Formula; Symmetry; Case; Theory; Remark; Result; lab value
tetragonal intermetallic Hf₅Mn₄Ni; P4/mmm; -; r2SCAN + SOC; -; "magnetocrystalline anisotropy K 7.19 MJ/m³; magnetic anisotropy energy (MAE) 3.7 meV per magnetic atom"; -
monoclinic Hf₃O₃N₂; Cm; niobium-for-hafnium substitution, at (0.73, 0, 0.88), Wyckoff 2a; r2SCAN with HSE06 band edges; further charges may be stable; free-to-bound emission linewidth at 300 K (hole capture in charge state 0) 0.60 eV; -
Fe2RuBr8; C2/m; -; r2SCAN+U+rVV10 shifted to the HSE06 gap; -; direct optical absorption coefficient α at λ = 589 nm 3.1 per μm; -
(InₓDy₁₋ₓ)₂O₃ (x = 0.75); Ia3̄; randomly mixed alloy; hybrid DFT (HSE06); 4f levels left out; calculated band gap bowing parameter 0.66 eV; -
K2Pr2IrO7; R-3c; 193Ir Mössbauer spectrum; DFT (r2SCAN); -; "quadrupolar splitting for Ir 0.84 mm/s; principal component of the electric field gradient at the iridium site 5.42 ×10²¹ V/m²; quadrupole asymmetry parameter for iridium 0.03"; -
monoclinic calcium copper oxide Ca₅Cu₆O₁₂; P2/c; -; hybrid DFT (HSE06); -; calculated bandgap 1.25 eV; -
orthorhombic Rb₃Ti₃O₂₀P₅; Pca2₁; geometry: r2SCAN; G0W0 from r2SCAN; -; calculated bandgap 5.00 eV; band gap = 3.54 eV (orthorhombic, UV-Vis diffuse reflectance)
rhombohedral lithium strontium phosphide Li₄SrP₂; R3̄m; vacancy on the strontium sublattice, Δμ at the growth limit of lowest defect ΔH_f; r2SCAN with HSE06 band edges; further charges may be stable; formation energy in the +3 charge state with the Fermi level at the valence band maximum 2.78 eV; -
MgAl2Se4; R-3m; -; HSE06 + SOC; -; intrinsic Seebeck coefficient at 900 K with DOS scattering -1085 μV/K; -
rhombohedral Bi₄Te₃Se₃; R3m; -; r2SCAN + SOC; The undoped crystal's own electrons and holes change the coefficient by 10 μV/K or more up to 10¹⁹ per cm³ at 300 K, up to 10²⁰ at 600 K and up to 10²⁰ at 900 K, and the second set's often at heavier doping and lower temperature too. Those values hang on the gap, and on giving electrons and holes the same relaxation time. r2SCAN usually makes a gap too narrow. HSE06 gives these bands a gap of 0.17 eV; "σ_c/τ (undoped, 300 K) 0.044 ×10¹⁸ per Ω m s; σ_c/τ (undoped, 600 K) 0.34 ×10¹⁸ per Ω m s; σ_c/τ (undoped, 900 K) 0.77 ×10¹⁸ per Ω m s"; -
Cs2B12H12; Fm-3; at 300 K; DFT (r2SCAN); -; "100 × τ_4ph⁻¹/τ_total⁻¹ for heat-carrying modes 19; coherence contribution to lattice thermal conductivity in percent 5"; -
orthorhombic HfGeTe₄; Cmc2₁; -; HSE06 + SOC; -; thermoelectric power of the undoped crystal parallel to the a axis at 300 K -290 μV/K; -